Calculated properties

## cubic intermetallic Ag7Cd (Fm-3m, cubic)
r2SCAN+rVV10 results
volume: 17 Å³/atom

## MgHg2WN4 (I-42m)
PET-MAD-S 1.6 (machine-learned potential) results
shear modulus (Hill average): 35.58 GPa
Young's modulus (Hill average): 96.17 GPa
elastic constant C11: 144.9 GPa
elastic constant C12: 87.58 GPa
elastic constant C13: 89.71 GPa
elastic constant C33: 147.8 GPa

## La2CuN3 (Immm), -1.2% biaxial strain in the (100) plane
hybrid DFT (HSE06) results
density of states within about 0.2 eV of the Fermi level: 0.244 states/eV per atom
largest spin moment on one atom: 0.091 μB
mean in-plane stress, positive in tension: -4.001 GPa

## Ga2TeSe (P63mc), +1.6% biaxial strain in the (0001) plane
PET-OMat-S+D3(BJ) (machine-learned potential) results
lowest optical phonon at the zone centre (negative if imaginary): 18.21 cm⁻¹

## tetragonal cobalt platinum silicide (CoPt7Si2) (I4/mmm, tetragonal)
MS0 results
remark: doubtful: it includes the strain energy of another functional's geometry
formation energy: -0.5 eV/atom

## orthorhombic Rb2GeClBr3 (Immm, orthorhombic)
DFT (r2SCAN) results
remark: doubtful
reflectance at 589 nm: 14.67 %
extinction coefficient at 589 nm: 0.392

## alpha-Bi2SeO5 (Aem2), +3% biaxial strain in the (010) plane
HSE06+D3(BJ) results
calculated smallest direct gap: 4.399 eV

## orthorhombic cesium magnesium cadmium phosphide (CsMg3CdP3) (Pmm2, orthorhombic), at the lattice parameters of CsMg3CdAs3
MACE-MPA-0 (machine-learned potential) results
shear modulus (Hill average): 14.46 GPa
Young's modulus (Hill average): 36.40 GPa
Poisson's ratio (Hill average): 0.259
longitudinal speed of sound in a polycrystal: 3.808 km/s
transverse speed of sound in a polycrystal: 2.173 km/s
elastic Debye temperature: 237.2 K

## CsSn2Br5 (I4/mcm), -3% uniaxial strain along [110]
DFT (r2SCAN) results
remark: doubtful
electron effective mass: 0.41 m_e

## LiSmSe2 (R-3m)
DFT (r2SCAN) results
magnetic moment: 1.3 μB/atom

## monoclinic ordered PtSe1.8Te0.2 (Cm, monoclinic), -3.6% uniaxial deformation along [001], cell otherwise fixed
rev-vdW-DF2 results
density of states within about 0.4 eV of the Fermi level: 0.322 states/eV per atom
energy relative to the unstrained cell: 11.75 meV/atom
uniaxial stress, positive in tension: -5.037 GPa

## tetragonal intermetallic Ti2FeCu9 (P4/mmm, tetragonal)
DFT (PBEsol) results
bulk modulus: 154 GPa

## orthorhombic SrS3 (strontium trisulfide) (Aea2, orthorhombic), biaxial ε_∥ = +2.4%, (001) plane
B3LYP results
calculated smallest direct gap: 2.600 eV

## tetragonal intermetallic BaAuSn3 (I4mm, tetragonal), biaxial ε_∥ = -1%, (001) plane
MACE-MPA-0 (machine-learned potential) results
volume: 30 Å³/atom
measured: unstrained BaAuSn3 (I4mm): volume 27.75 Å³/atom (293 K, diffraction)

## TiMoPt4 (Pmmm)
DFT (PBEsol) results
calculated band gap: 0.0 eV

## rhombohedral calcium palladium chloride (CaPdCl6) (R-3m, rhombohedral)
PBEsol+DMFT results
largest lasting moment of a d shell in the paramagnet: 0.000 μB
largest instantaneous moment of a d shell: 1.062 μB